First-principles data

PET-OMat-S (machine-learned potential) run on Cs2PbCl3I3 in R3m finished: volume = 43.8 Å³/atom
revPBE run on B2 MgAu in Pm-3m, uniaxially strained by +3.6% along [001] finished: volume = 18.6 Å³/atom; vs experiment: unstrained MgAu (Pm-3m): volume 17.31 Å³/atom (diffraction)
GGA-PBE run on SrMnSi2 in I4/mmm, at 4 GPa finished: volume = 20.1 Å³/atom
CHGNet 0.3.0+D3(BJ) (machine-learned potential) run on Zn4RbAs3 in P4/mmm finished: volume = 21.5 Å³/atom; vs experiment: volume 22.52 Å³/atom (200 K, diffraction)
LAK run on Hf3GeO8 in Cmmm, at 12 GPa finished: volume = 10.0 Å³/atom
GFN1-xTB (tight binding) run on AlGa3O6 in Cm finished: volume = 11.1 Å³/atom
SevenNet-l3i5 (machine-learned potential) run on Ge7Sn in Amm2 finished: volume = 25.1 Å³/atom
r²SCAN+rVV10 run on VMoP2Br2 in P-6m2 finished: volume = 21.5 Å³/atom
PET-OMAD-S (machine-learned potential) run on SnAl2BaO6 in P4/mmm, P = 4 GPa finished: volume = 10.5 Å³/atom
GGA-PBEsol run on NbMo2CN2 in P3m1 finished: volume = 10.3 Å³/atom
PET-OMat-S (machine-learned potential) run on Al5In3P2As2Sb4 in Cm finished: volume = 28.0 Å³/atom
GGA-PBE run on ZrGeO4 in I4_1/a finished: volume = 10.7 Å³/atom; vs experiment: volume 10.41 Å³/atom (diffraction)